[revPBE+D3(BJ)] Cu2Zn (Cmcm), (001) face, 9.2 Å thick layer: work function = 4.41 eV
[Stillinger-Weber (force field)] ordered Hg0.5Zn0.5S (R3m): volume = 22.3 Å³/atom
[PBEsol] AsGaInN (P3m1), (11-20) face, 3.8 Å thick layer: mean distance to the nearest neighbour = 2.030 Å, distance between the film's outermost nuclei = 2.968 Å, shortest distance between two atoms = 1.834 Å
[PBE] C5Si3V2 (P3m1): lattice constant a = 3.117 Å, lattice constant c = 12.99 Å
[r2SCAN] ZrSiSe (P4/nmm): lattice constant a = 3.631 Å, lattice constant c = 8.471 Å, density = 5.897 g/cm³, mean distance to the nearest neighbour = 2.697 Å, shortest distance between two atoms = 2.567 Å; vs experimental value: a = 3.63, c = 8.36 Å (PbFCl type, X-ray diffraction), density 5.98 g/cm³ (tetragonal, X-ray density)
[PBEsol] ordered Ag2Se0.5Te0.5 (Pc), (010) face, 4.3 Å thick layer: surface energy = 0.39 J/m2
[PBE] Co3NiCu2 (C2/m): formation energy = 0.13 eV/atom
[WC] AgCs2F6Y (Fm-3m), neutral yttrium vacancy, 40-atom host supercell (remark: doubtful: the moment doesn't fit the electron count, so bands are partly filled on this k-mesh): computed widest gap near the Fermi level = 3.785 eV, computed gap between filled and empty levels = 0.000 eV
[r2SCAN] As5Ga3In3P (Pmm2), neutral indium vacancy (next to 2 As and 2 P), 24-atom cell, chemical potentials of the pure elements (remark: doubtful): formation energy = 3.84 eV
[r2SCAN] PbSO3 (lead(II) sulfite) (P21/m), (010) face, 8.1 Å thick layer: electron affinity = 3.30 eV
[PET-OMAD-S (machine-learned potential)] HfZr5N6 (C2/m): lowest optical phonon at the zone centre (negative if imaginary) = 134.7 cm⁻¹
[HSE06@PBE] GaIn2P3 (Imm2), (010) face, 6.1 Å thick layer: electron affinity = 4.19 eV
[r2SCAN] Ba5P4 (Pnma), (100) face, 8.3 Å thick layer: computed band gap = 0.81 eV
[PBE] Li2Sn5 (P4/mbm), bismuth atom occupying a tin lattice site (site 2 of 2), doped with 10% bismuth (remark: doubtful): density of states within about 0.4 eV of the Fermi level = 0.324 states/eV per atom
[PBE+D3(BJ)] Ca2CuO2Br2 (I4/mmm), sheet, 3 layers: cleavage energy = 0.36 J/m2
[vdW-DF-C09] ordered Ge0.125Si0.875 (R3): density of states within about 0.4 eV of the Fermi level = 0.125 states/eV per atom
[r²SCAN+D3(BJ)-ATM] 1T-titanium diselenide, bismuth atom occupying a selenium lattice site, site fraction 1/18: density of states within about 0.4 eV of the Fermi level = 0.371 states/eV per atom
[PBEsol] B1 lead(II) telluride, neutral interstitial copper, 32-atom host supercell: largest shift of a host atom = 0.239 Å
[r2SCAN] Al3As4Ga2Sb (Cm), neutral arsenic vacancy (site 2 of 4), 30-atom cell, chemical potentials of the pure elements (remark: doubtful: it includes the strain energy of another functional's geometry): formation energy = 4.75 eV
[PBE+U] ZnHfF6 (Fm-3m): computed widest gap near the Fermi level = 6.677 eV, computed gap between filled and empty levels = 6.677 eV
[PBEsol] AgLi3 (Fm-3m), (110) face, 11.3 Å thick layer (remark: doubtful): density of states within about 0.2 eV of the Fermi level = 0.432 states/eV per atom
[rev-vdW-DF2] TiS3 (titanium trisulfide) (P21/m), 2D sheet, 2-layer-thick film: cleavage energy = 0.39 J/m2
[SevenNet-0 (machine-learned potential)] B4C4CeLa (P4/m): formation energy = -0.51 eV/atom
[PET-OMAD-S (machine-learned potential)] Al2As3Ga2Sb (Pmm2): formation energy = -0.29 eV/atom
[PET-OMAD-S (machine-learned potential)] 2H-Si0.5Ge0.5: volume = 21.2 Å³/atom
[HSE06@PBE] ordered Ge0.5Si0.5O2 (Cmmm), nitrogen atom occupying an oxygen lattice site (next to 2 Ge and 1 Si), site fraction 1/16: computed gap between filled and empty levels = 2.514 eV, net spin moment of the cell = 1 μB, largest spin moment on one atom = 0.284 μB
[PBEsol] Ni2TlS2 (I4/mmm): lattice constant a = 3.718 Å, lattice constant c = 12.54 Å, density = 7.397 g/cm³, mean distance to the nearest neighbour = 2.426 Å, shortest distance between two atoms = 2.218 Å; vs experimental value: a = 3.792, c = 12.77 Å (diffraction)
[PET-OMAD-S (machine-learned potential)] chalcopyrite cadmium silicon arsenide (I-42d): volume = 23.7 Å³/atom
[PBEsol] GeHf5N8 (Pm), neutral native hafnium interstitial, 28-atom host supercell: largest shift of a host atom = 1.815 Å
[PBE] Bi3SbTe6, neutral antimony-on-bismuth antisite (site 3 of 3) in a sheet, 20-atom cell, chemical potentials of the pure elements: formation energy = 0.29 eV
[rev-vdW-DF2] O4TiW (Imm2), scandium atom occupying a titanium lattice site, site fraction 1/4: density of states within about 0.4 eV of the Fermi level = 0.302 states/eV per atom
[PBEsol] Sn2GeSiO8 (Cmm2), neutral O vacancy (site 1 of 4), 24-atom cell: largest shift of a host atom = 0.587 Å